Computed values

formula & space group & case & functional & remark & result & expt. \\
\hline
triclinic ZnCdN$_{12}$ & P1 & - & PET-OMAD-S (machine-learned potential) & - & volume 15.5 Å³ per atom & - \\
rhombohedral potassium niobate (KNbO$_{3}$) & R-3 & (10-11) facet, slab thickness = 9.1 Å & DFT-r2SCAN & - & mean distance to the nearest neighbour 2.035 Å; distance between the film's outermost nuclei 8.872 Å; shortest distance between two atoms 1.771 Å & - \\
AgCl & R3m & (11-20) surface, 4.2 Å film & DFT-HSE06 & - & calculated smallest direct gap 3.398 eV & bulk AgCl (Fm-3m): smallest direct gap 5.15 eV (single crystal, direct transition at zone centre) \\
Co3Ag & P-6m2 & (11-20) surface, 5.2 Å film & DFT-HSE06 & - & net moment 1.53 μB per atom & - \\
orthorhombic FeCo$_{2}$Al$_{8}$ & Immm & (001) facet, slab thickness = 10.6 Å & DFT-PBEsol & not the ground state & density of states within about 0.2 eV of the Fermi level 0.412 states/eV per atom; spin polarisation near the Fermi level 3.84 %; largest spin moment on one atom 0.400 μB & - \\
cubic PdAl$_{2}$ & Fm-3m & Sb atom occupying a Pd lattice site, 1/16 substitution & optB88-vdW & doubtful: it includes the strain energy of another functional's geometry & substitution energy 1.87 eV & - \\
InGa4NAs4 & R3m & (11-20) surface, 5.9 Å film & DFT-HSE06 & doubtful: it includes the strain energy of another functional's geometry & surface energy 0.68 J/m² & - \\
monoclinic TiTa$_{5}$ & P2$_{1}$/m & - & DFT-PBEsol & - & density of states within about 0.4 eV of the Fermi level 1.427 states/eV per atom & - \\
NbRh3 & Pm-3m & (311) surface, 4.6 Å film & DFT (LDA) & - & work function 4.46 eV & - \\
NbIr3 & Pm-3m & (311) surface, 7.0 Å film & DFT-HSE06 & - & calculated band gap 0.00 eV & - \\
rhombohedral Ga$_{6}$PAs$_{5}$ & R3 & neutral Ga vacancy defect (site 3 of 4), pure-element reservoirs, 24-atom supercell & PET-OMat-S (machine-learned potential) & - & defect formation energy 3.21 eV & - \\
trigonal Ti$_{2}$W$_{5}$C$_{3}$N$_{4}$ & P3m1 & - & DFT-PBEsol & - & density of states within about 0.4 eV of the Fermi level 0.374 states/eV per atom; shear modulus (Hill average) 222.0 GPa; Young's modulus (Hill average) 550.8 GPa; elastic constant C11 649.9 GPa; elastic constant C12 213.0 GPa; elastic constant C13 167.8 GPa & - \\
cubic TiV$_{3}$N$_{4}$ & Pm-3m & - & DFT-PBEsol & - & volume 8.7 Å³ per atom & - \\
Sr2AsCl & R-3m & - & DFT-PBEsol & - & hole mass (harmonic mean over directions) 0.562 m_e; shear modulus (Hill average) 18.87 GPa; Young's modulus (Hill average) 47.05 GPa; elastic constant C11 64.74 GPa; elastic constant C12 20.85 GPa & - \\
tetragonal AgHg$_{2}$GaS$_{4}$ & I-42m & - & DFT-r2SCAN & - & energy of formation -0.41 eV per atom & - \\
cristobalite-type germania & P4$_{1}$2$_{1}$2 & Li atom occupying a Ge lattice site, 1/8 substitution & DFT-HSE06 & - & calculated widest gap near the Fermi level 3.237 eV; calculated gap between filled and empty levels 0.397 eV; net spin moment of the cell 1 μB; largest spin moment on one atom 0.414 μB & undoped GeO2 (rutile, P42/mnm): band gap 4.68 eV (10 K, optical absorption) \\